Calculated properties

| Formula | Space group | System | Functional | Remark | Result | lab value |
|---|---|---|---|---|---|---|
| Pd3Nb4P8 | P-4m2 | at 12 GPa | PBE | - | volume per atom 14 Å^3/atom | - |
| BiNiCa | Pnma | - | PBE | - | max. atomic spin moment ms 0.000 Bohr magnetons | - |
| Pt2ThGe2 | P4/nmm | +2% biaxial strain in the (001) plane | PBEsol | - | volume per atom 19 Å^3/atom | - |
| Pt2VSe4Te2 | C2/m | - | PBEsol | - | unit-cell parameter a 6.635 angstrom; b 11.15 angstrom; c-axis length 5.312 angstrom; mass density 8.564 g/cc; average nearest-neighbour interatomic distance 2.544 angstrom; lattice angle β of the conventional cell 93.00 ° | - |
| Ni3Co3Fe2 | P4mm | - | PBEsol | - | volume per atom 11 Å^3/atom | - |
| Os | P63/mmc | at 2.5 GPa | PBEsol | - | volume per atom 14 Å^3/atom | Os (P63/mmc) at ambient pressure: volume = 13.99 Å³/atom (diffraction) |
| HgBa | Pm-3m | +2% biaxial strain in the (001) plane | PBE | doubtful | E(ε) − E(0) 4.077 meV atom⁻¹ | - |
| 2H-Ge | - | - | PBE | without LO-TO splitting | highest-frequency Γ mode without LO–TO splitting 277 cm-1 | highest zone-centre phonon = 299 cm⁻¹ (4-layer polytype, powder, Raman) |